Calculated properties

[DFT-PBE] monoclinic Ga6PNAs3Sb (space group Cm), -0.5% biaxial strain parallel to (010): lattice parameter along the a axis = 17.04 Å, b = 3.967 Å, lattice parameter c = 7.899 Å, density ρ = 5.176 g/cm³, avg. NN distance r_NN = 2.320 Å, distance from arsenic to the closest atom in its first coordination shell = 2.410 Å
[DFT-PBEsol] AlInGa4P4As2 (space group Cm), -2% biaxial strain in the (100) plane: lattice parameter along the a axis = 6.889 Å, b = 11.62 Å, lattice parameter c = 6.704 Å, density ρ = 4.550 g/cm³, avg. NN distance r_NN = 2.360 Å, distance from aluminum to the closest atom in its first coordination shell = 2.361 Å
[DFT-PBEsol] Ga4AlAs5 (space group I-4): lattice parameter along the a axis = 8.996 Å, lattice parameter c = 5.689 Å, density ρ = 4.909 g/cm³, avg. NN distance r_NN = 2.462 Å, distance from gallium to the closest atom in its first coordination shell = 2.464 Å, distance from Ga to its farthest first-shell neighbor = 2.466 Å
[DFT-PBE] pyrite-type magnesium ditelluride, -0.75% biaxial strain parallel to (111): lattice parameter along the a axis = 7.082 Å, density ρ = 5.227 g/cm³, avg. NN distance r_NN = 2.844 Å, distance from tellurium to the closest atom in its first coordination shell = 2.787 Å, distance from Te to its farthest first-shell neighbor = 2.967 Å, out-of-plane strain normal to (111) = 0.491 %; vs observed: unstrained MgTe2 (Pa-3): a = 7.025 Å (diffraction)